DFT results

AgOF in C2/m by r2SCAN -> volume per atom 14.3 Å³/atom
orthorhombic barium iridium arsenide BaIrAs2 in Cmcm, (001)-oriented surface, thickness t = 9.0 Å by HSE06 -> workfunction 3.41 eV
monoclinic In5AlNP5 in Cm, neutral P vacancy defect (site 3 of 5), vs. pure elements, 24 atoms/cell by PET-OMat-S (machine-learned potential) -> defect formation enthalpy ΔHf 2.19 eV
trigonal Sc3Cu4Sn2 intermetallic in P31m, Zn atom occupying a Cu lattice site (9-fold site), 1 out of 12 by r2SCAN -> substitution energy -0.39 eV
trigonal La2Pt2SbP in P3m1, neutral Sb vacancy defect, vs. pure elements, 24 atoms/cell by r2SCAN -> defect formation enthalpy ΔHf 2.30 eV
HfMoN in P4/nmm, Zr substituting for Hf, 25% Zr by HSE06 -> near-Fermi-level density of states (DOS, window half-width ≈ 0.4 eV) 0.286 states/eV per atom
Hf2Fe2IrRhAl2 in P-4m2 by N12 -> volume per atom 14.1 Å³/atom
tetragonal Rb2NaZrOF5 in I4mm, (100)-oriented surface, thickness t = 6.1 Å by HSE06 -> electron affinity 1.49 eV
orthorhombic strontium calcium tin oxide SrCaSn2O6 in Pmn2_1, N atom occupying an O lattice site (site 4 of 4), 1 out of 24 by r2SCAN -> unit-cell edge length a 7.990 angstrom, b 5.740 angstrom, c lattice constant 5.631 angstrom, ⟨dNN⟩ (dopant site, 2-fold coordination) 2.098 angstrom, relative change in volume per atom 0.565 %
Sc2V2As3PO16 in Cm by PET-OMat-S (machine-learned potential) -> compression modulus 84 GPa
triclinic silver arsenate (Ag3AsO4) in P-1, neutral Ag self-interstitial, 32-atom host supercell by TASK -> theoretical largest energy gap near the Fermi level 0.436 eV, theoretical highest occupied to lowest unoccupied eigenvalue gap 0.000 eV [observed: undoped Ag3AsO4 (P-43n): band gap = 1.55 eV (powder, diffuse reflectance)]
orthorhombic zinc diphosphide (ZnP2) in Pna2_1 by r2SCAN -> conduction-band effective mass 0.49 m_0
orthorhombic InAlPAs in Pmm2, neutral Al vacancy defect (next to 4 As), vs. pure elements, 32 atoms/cell by WC (remark: doubtful: it includes the strain energy of another functional's geometry) -> defect formation enthalpy ΔHf 4.03 eV
L12 Ni3Sn in Pm-3m, Co substituting for Ni, 1 in 24 by PBEsol -> substitution energy 0.59 eV
orthorhombic In3GaP3As in Amm2, neutral Ga-on-As antisite, 32-atom host supercell by WC (remark: doubtful) -> total spin magnetic moment of the cell 0.393 μB, largest atomic spin magnetic moment 0.035 μB
trigonal Ga5AlN5As in P3m1, Cd atom occupying a Ga lattice site (site 1 of 5), 1 out of 20 by LDA -> theoretical highest occupied to lowest unoccupied eigenvalue gap 0.000 eV
orthorhombic Pt5Sn intermetallic in Cmmm, (010)-oriented surface, thickness t = 11.9 Å by PET-OMAD-S (machine-learned potential) -> surface energy 2.02 J m-2
Ge2O3, neutral Ge vacancy defect (3-fold site) in a sheet, Ge-rich case, periodic cell with 30 atoms by r2SCAN -> defect formation enthalpy ΔHf 3.55 eV
rhombohedral scandium indium chromium oxide ScIn2CrO6 in R3, Sn atom occupying an In lattice site (site 2 of 2), 1 out of 8 by r2SCAN (remark: doubtful) -> total spin magnetic moment of the cell 11.07 μB
orthorhombic titanium niobium phosphide Ti2NbP in Cmcm by MACE-MPA-0 (machine-learned potential) -> Hill shear modulus 67.57 GPa, Young's modulus (Voigt–Reuss–Hill average) 179.3 GPa, highest Γ-point phonon frequency of the simulation cell 314.1 cm^-1, VRH Poisson's ratio 0.327, polycrystalline longitudinal sound velocity 6.679 km s⁻¹, transverse elastic wave velocity in the polycrystal 3.385 km s⁻¹
trigonal Y2Pt4InAl intermetallic in P-3m1 by PET-MAD-S 1.6 (machine-learned potential) -> volume per atom 19.5 Å³/atom
orthorhombic InGaSSe in Pmn2_1, (100)-oriented surface, thickness t = 5.8 Å by LDA (remark: doubtful: it includes the strain energy of another functional's geometry) -> surface energy 0.72 J m-2
orthorhombic Ca3Pt3Cu intermetallic in Cmcm, Zn atom occupying a Cu lattice site, 1 out of 6 by HSE06 -> near-Fermi-level density of states (DOS, window half-width ≈ 0.4 eV) 0.295 states/eV per atom
cubic cesium potassium iridium bromide Cs2KIrBr6 in Fm-3m, Pd atom occupying an Ir lattice site, 1 out of 4 by SCAN0 (remark: doubtful) -> theoretical largest energy gap near the Fermi level 1.383 eV, theoretical highest occupied to lowest unoccupied eigenvalue gap 1.383 eV
NaCl-type scandium monoselenide, Ge atom occupying a Sc lattice site, 1 out of 16 by r2SCAN -> substitution energy 3.81 eV
monoclinic Ni3PdPt4Sn4 intermetallic in Cm by PBEsol -> near-Fermi-level density of states (DOS, window half-width ≈ 0.4 eV) 0.475 states/eV per atom
trigonal In2GaP2As in P-3m1, (10-10)-oriented surface, thickness t = 9.9 Å by HSEsol -> theoretical band gap 0.00 eV
tetragonal zirconium gold germanide Zr2AuGe2 in P4/mbm, Sc atom occupying a Zr lattice site, 1 out of 12 by PET-MAD-S 1.6 (machine-learned potential) -> substitution energy -0.34 eV
orthorhombic ordered AlAs0.5Sb0.5 in Pmm2, Se atom occupying a Sb lattice site (site 1 of 2), 1 out of 12 by HSE06 -> theoretical largest energy gap near the Fermi level 1.258 eV, theoretical highest occupied to lowest unoccupied eigenvalue gap 0.000 eV
orthorhombic hafnium palladium antimonide HfPdSb in Pnma, Bi atom occupying a Sb lattice site, 1 out of 8 by r2SCAN -> substitution energy 1.07 eV
cubic Mg4Zr4Pd3AuIn4 in P-43m by r2SCAN -> volume per atom 19.5 Å³/atom
cubic barium bismuth oxide Ba3Bi4O12 in Im-3, neutral Ba vacancy defect, 38-atom host supercell by rev-vdW-DF2 -> near-Fermi-level density of states (DOS, window half-width ≈ 0.4 eV) 0.154 states/eV per atom